Computed values

* YTaAs₂O₁₂S (Cc, #9): DD-r2SCANH with spin-orbit coupling calculated band gap 7.11 eV
* NaYOsH6 (F-43m): HSE calculated band gap 4.08 eV
* ZrCaGeO₅ (P-1, #2): HSE calculated band gap 5.63 eV
* Te₄O₉ (R-3, #148): HSE calculated band gap 3.57 eV
* MnK₂S₂ (Ibam, #72): r2SCAN+rVV10 calculated band gap 2.84 eV
* Fe6NiGaN2 (Fm-3m): r²SCAN calculated band gap 0.00 eV
* orthorhombic palladium disulfide: QSGW calculated band gap 1.02 eV; vs expt.: band gap 0.7 eV
* Ni₃CuO₆ (Cmmm, #65): r²SCAN calculated band gap 0.00 eV
* BeZnS₂ (R3m, #160): DD-r2SCANH with spin-orbit coupling calculated band gap 4.45 eV
* orthorhombic calcium titanate: HSEsol calculated band gap 3.96 eV; vs expt.: band gap 3.6 eV (orthorhombic)
* HgCu₂PbTeSe₃ (Cm, #8): HSE calculated band gap 0.00 eV
* MoBi₁₄O₂₄ (P1, #1): an optimally tuned hybrid with spin-orbit coupling calculated band gap 3.76 eV